Computed values

Formula, Space group, Case, experiment, Theory, Remark, Result
MgMnTe2, Cm, -, -, DFT (PBEsol), -, formation enthalpy -0.38 eV atom⁻¹
B2NP, R3m, -, -, MACE-MPA-0 (machine-learned potential), -, volume 9.0 Å³ per atom
Zn2GaSc3O8, R-3m, on the lattice of Zn2GaAl3O8, -, WC, -, theoretical lowest direct bandgap 3.547 eV
body-centered cubic Au, -, -, -, PBE+D3, doubtful, density of states N(E) averaged over approximately E_F ± 0.2 eV 0.284 states/eV per atom; mean magnitude of the group velocity on the Fermi surface 14.06 10⁵ m/s
SSe2V2, P-3m1, at a pressure of 3 GPa, -, rSCAN, -, density of states N(E) averaged over approximately E_F ± 0.2 eV 0.570 states/eV per atom; spin polarisation near the Fermi level -31.86 %; maximum local spin moment 1.694 μB
PtSe4Sn, P3m1, at the lattice parameters of SnPtS4, -, TPSS, -, theoretical VBM–CBM gap 0.00 eV
PbRu3O8, C2/m, -1% uniaxial strain along [001], -, DFT (PBEsol), -, volume 11.3 Å³ per atom
CsCl-type CoSi, Pm-3m, -, -, DFT (PBE), -, magnetization M 0.28 μ_B/atom
B2 ScRu, Pm-3m, -3% uniaxial strain along [110], -, AM05+SOC, -, theoretical VBM–CBM gap 0.00 eV
AlB3N4, Imm2, at a pressure of 2 GPa, -, PBE+D3(BJ), -, volume 9.7 Å³ per atom
GeN4Si2, P2_1/m, -, -, DFT (PBE), -, volume 11.4 Å³ per atom
O5Ta2, Pmm2, "+1.6% equibiaxial strain in (001), other strain components zero", -, DFT-LDA, -, ⟨d_NN⟩ 1.943 angstrom; distance from tantalum to the closest atom in its first coordination shell 1.926 angstrom; first-shell Ta bond distance (max.) 2.375 angstrom
CdCl2O2Ti, Pmm2, -, -, MACE-MPA-0+D3(BJ) (machine-learned potential), without LO-TO splitting, highest Γ-point phonon frequency 497 cm⁻¹
ordered Ta0.5Nb0.5P, P-6, -, -, rSCAN, -, density of states N(E) averaged over approximately E_F ± 0.4 eV 0.366 states/eV per atom
ordered ZnS0.5Se0.5, P3m1, -0.75% strain applied along the [11-20] axis, -, PET-OMat-S (machine-learned potential), without LO-TO splitting, highest Γ-point phonon frequency 282 cm⁻¹
HgSn2ZnS4, P4/nmm, -, -, vdW-DF-cx, doubtful, density of states N(E) averaged over approximately E_F ± 0.4 eV 0.240 states/eV per atom
As2Se3, C2/m, at the lattice parameters of As2Te3, -, r2SCAN+D3(BJ), -, softest optical mode frequency at q = 0 (negative if unstable) -56.05 cm⁻¹
Fe6Se5Te, R32, -, -, DFT (PBEsol), -, maximum local spin moment 2.929 μB
ordered CsCdSbSe0.5S2.5, Cm, -, -, DFT-LDA, -, theoretical lowest direct bandgap 1.261 eV
2H-WSe2, P63/mmc, -, formation enthalpy -185.3 kJ/mol (298 K), r2SCAN meta-GGA, doubtful: it includes the strain energy of another functional's geometry, formation enthalpy -0.62 eV atom⁻¹
CdGePCl, P3m1, -, -, DFT-LDA, -, theoretical VBM–CBM gap 0.00 eV
CrN2Ti, P3m1, -, -, RPBE, -, density of states N(E) averaged over approximately E_F ± 0.4 eV 0.433 states/eV per atom; spin polarisation near the Fermi level 10.22 %; maximum local spin moment 2.335 μB
ordered Sc0.5Ga0.5N, P3m1, -, -, r2SCAN meta-GGA, -, theoretical VBM–CBM gap 2.57 eV
N2OTi2, Cmc2_1, "biaxial ε_∥ = -1.5%, (010) plane", -, DFT (PBEsol), -, unit-cell parameter a 9.874 angstrom; lattice constant b 6.103 angstrom; c 5.345 angstrom; ρ_calc 2.882 g cm⁻³; ⟨d_NN⟩ 1.839 angstrom; distance from oxygen to the closest atom in its first coordination shell 1.804 angstrom
SnSi4C5, R3m, -, -, DFT (PBE), doubtful: it includes the strain energy of another functional's geometry, formation enthalpy 0.11 eV atom⁻¹
ordered Si0.5Sn0.5, Fmmm, "biaxial ε_∥ = -3.6%, (010) plane", -, PET-OMat-S (machine-learned potential), -, softest optical mode frequency at q = 0 (negative if unstable) 66.03 cm⁻¹
ordered K0.5Li0.5HTe, Pm, -0.8% strain applied along the [001] axis, -, DFT (PBE), -, "m_h* (harmonic average over directions) 0.803 m₀; E(ε) − E(0) 0.117 meV/atom; σ (uniaxial, tension positive) -0.115 GPa"
I2O5, P2_1/c, -, -, r2SCAN meta-GGA, -, electron effective mass m* 0.83 m₀
BaMoP2O8, C2/m, -0.8% biaxial strain in the (001) plane, "unstrained BaMoP2O8 (monoclinic yavapaiite-type, C2/m): ordered moment 1.42 μB (for Mo, 1.5 K, neutron powder diffraction)", DFT (PBE), "doubtful: differences from other cells or methods may come from unequal k-meshes, smearings or other settings", maximum local spin moment 1.567 μB
rutile TiO2, P42/mnm, +3% shear strain between [001] and [100], "unstrained TiO2 (rutile, P42/mnm): smallest direct gap 3.2 eV", GW (G0W0 from PBE), -, theoretical lowest direct bandgap 3.189 eV
rhombohedral BaO3Ti, -, -, "BaO3Ti (tetragonal, P4mm): band gap 3.3 eV", HSE06 hybrid DFT, -, theoretical VBM–CBM gap 4.05 eV
CoNi2Pd, Pmm2, "biaxial ε_∥ = -1.2%, (010) plane", -, DFT (PBEsol), -, magnetization M 0.85 μ_B/atom